First-principles data

Compound; Space group; System; measured; Functional; Remark; Result
HfVO4; P4/mmm; -; -; revPBE; -; magnetic moment 0.17 μ_B/atom
Ta2O5; Pbam; -1% biaxial strain in the (001) plane; unstrained Ta2O5 (Amm2): band gap = 4.0 eV (powder, diffuse reflectance); LAK; -; calculated direct gap Eg,dir 3.652 eV
tetragonal BaSrZr₂O₆; P4/mmm; pressurized to 12 GPa; -; DFT (LDA); -; mean atomic volume 13.3 Å3/atom
orthorhombic ordered CdS₀.₅Se₀.₅; I2₁2₁2₁; -; -; Stillinger-Weber (force field); -; mean atomic volume 26.2 Å3/atom
NaLaTi2O6; I-42m; +2.4% biaxial strain in the (001) plane; -; DFT-PBEsol; without LO-TO splitting; highest Γ-point phonon frequency 804 cm-1
ilmenite nickel titanium oxide; -; -; volume = 10.08 Å³/atom (diffraction); PET-OMat-S (machine-learned potential); -; mean atomic volume 10.4 Å3/atom
orthorhombic Ti₃Ni₃Ga₂B; Amm2; -; -; DFT (LDA); -; density of states N(E) averaged over approximately EF ± 0.2 eV 0.736 states/eV per atom
cubic lanthanum hexaboride; Pm3̄m; pressurized to 8 GPa; -; DFT-PBEsol; -; density of states N(E) averaged over approximately EF ± 0.2 eV 0.120 states/eV per atom
hexagonal ordered Sn₀.₅Ge₀.₅; P6₃mc; -; -; DFT (r2SCAN); -; "volumetric mass density 5.522 g/cm³; average nearest-neighbor distance 2.651 Å; cell length a 4.321 Å; unit-cell parameter c 7.117 Å; closest interatomic contact involving tin 2.651 Å"
NaAgO; P-43m; -; -; PBE+D3(BJ); doubtful: it includes the strain energy of another functional's geometry; energy relative to the ordered F4̄3m structure -18.67 meV per atom
orthorhombic InGaAlP₃; C222₁; -; -; MACE-MPA-0+D3(BJ) (machine-learned potential); -; mean atomic volume 22.1 Å3/atom
orthorhombic ordered Si₀.₅Ge₀.₅C₇; Imm2; (100) in-plane biaxial strain of +0.75%; -; CHGNet 0.3.0 (machine-learned potential); -; mean atomic volume 6.9 Å3/atom